DFT results

Lu₂O₃ (Ia3̄, #206) by DFT-r2SCAN → formation energy -3.86 eV/atom; vs measured: formation enthalpy = -1878 kJ/mol (C-type)
Co₁₂Al₁₁P (C2/m, #12) by DFT-r2SCAN → bulk modulus 186 GPa
Ba₂LaCu₄Au (R3̄m, #166) by DFT-r2SCAN → net magnetic moment 0.00 μB/atom
AuCu3-type LaSn₃(111) by DFT-r2SCAN (remark: on (111), N next to La, H to La and Sn) → barrier to splitting gaseous NH3 in r2SCAN 0.80 eV, barrier to splitting adsorbed NH3 in r2SCAN 1.61 eV, transition-state energy for splitting NH3 in r2SCAN 0.8 eV
Ca₂TiGeO₆ (P2₁/c, #14) by DFT-r2SCAN → density 4.59 g/cm³, energy above competing phases 13 meV/atom, cohesive energy 5.96 eV/atom
NaVO₃ (Cmcm, #63) by r2SCAN+U+rVV10 → net magnetic moment 0.00 μB/atom
MgBe₂F₆ (Ibam, #72) by a hybrid's calculation of manganese's light (HSE06 ΔSCF on r2SCAN+U's structure, scaled to measurement) → energy of Mn²⁺'s emission 2.55 eV
Pt₂PbTe (P6̄m2, #187) by DFT-r2SCAN → density 13.62 g/cm³, cohesive energy 4.38 eV/atom, states at Fermi level 0.479 per eV per atom
Zn9Se8Cl2 (P42/nmc) by r2SCAN+rVV10 → formation energy -0.92 eV/atom
Mn₂BiTe (P6̄m2, #187) by DFT-r2SCAN → net magnetic moment 0.00 μB/atom
CaY₇Ag₂GeSi₆As₃ (Cm, #8) by DFT-r2SCAN → volume 22.3 Å³/atom
antifluorite Rb2Se (Fm-3m) by DFT-HSE06 → computed band gap 2.67 eV
Rb2Ag17 (Fmmm) by r2SCAN+rVV10 → mean surface energy of the equilibrium shape 0.25 J/m², share of the equilibrium shape on its main form of face 78 %, flatness of the equilibrium shape 6.4, elongation of the equilibrium shape 1.05, formation energy of a 5 nm particle 0.130 eV per atom
V₃WRe₅Al(116) (I4/mmm, #139) by DFT (LDA) → surface energy 3.73 J/m2
Ag₁₅CuGa₈B₈O₃₂ (C2, #5) by r2SCANh → volume 11.1 Å³/atom
KBa₁₅Fe₈S₃₂ (Cm, #8) by r2SCAN+rVV10 → volume 25.4 Å³/atom